formula & space group & system & functional & remark & calculated direct gap Eg,dir [eV] & observed \\
\hline
rutile SnO2 & P42/mnm & - & HSEsol & - & 2.731 & band gap 3.6 eV (rutile, direct, low temperature) \\
InGaSe3 & R3m, no. 160 & two-dimensional (2D) nanosheet, 1 layer thick & PBE+D3(BJ) & - & 0.481 & - \\
WMoS4 & Cm & sheet, 2 layers & DFT-PBE & - & 1.655 & bulk Mo0.5W0.5S2 (alloy, P63/mmc): smallest direct gap 1.86 eV (300 K, A exciton transition energy, exciton binding not added) \\
Sn2SSe3 & Pm & sheet, 2 layers & PBE+D3 & - & 0.853 & - \\
ScGaN2(010) slab & Pmmn, no. 59 & thickness t = 6.7 Å & revTPSS & - & 1.958 & - \\
GeSi2C2Sn(11-20) slab & P3m1, no. 156 & thickness t = 7.0 Å & DFT-PBE & - & 0.212 & - \\
CuTlSe2(110) slab & I-42d, no. 122 & thickness t = 8.3 Å & HSEsol & - & 0.737 & - \\
orthorhombic barium fluoride(010) slab & - & thickness t = 8.2 Å & DFT-PBEsol & doubtful & 6.554 & bulk BaF2 (Fm-3m): smallest direct gap 11.0 eV (far-UV reflectance) \\
InGa3P4(010) slab & Cm, no. 8 & thickness t = 3.9 Å & PBE0@PBE & - & 3.484 & - \\
In3P2As(11-20) slab & P3m1, no. 156 & thickness t = 6.4 Å & HSE06@PBE & - & 1.517 & - \\
BiSbSe2Te & R3m & sheet, 3 layers & SCAN & - & 0.550 & bulk BiSbSe2Te (alloy, R-3m): band gap 0.26 eV (5 K, onset of infrared transmittance) \\
SnPtSSe3 & Pm, no. 6 & - & r2SCAN+rVV10 & - & 0.326 & - \\
Hf2ZrS6 & C2/m, no. 12 & - & GLLB-SC & - & 1.883 & - \\
α-lithium gallate(11-20) slab & - & thickness t = 5.8 Å & DFT-PBE & - & 2.574 & bulk LiGaO2 (Pna21): band gap 5.6 eV (powder, optical band gap) \\
InAl2As3(11-20) slab & P3m1, no. 156 & thickness t = 6.2 Å & HSE06@PBE & - & 1.218 & - \\
Ba2Si (dibarium silicide) & Fm-3m, no. 225 & (111) facet, thickness t = 4.6 Å & DFT-PBE & - & 0.755 & - \\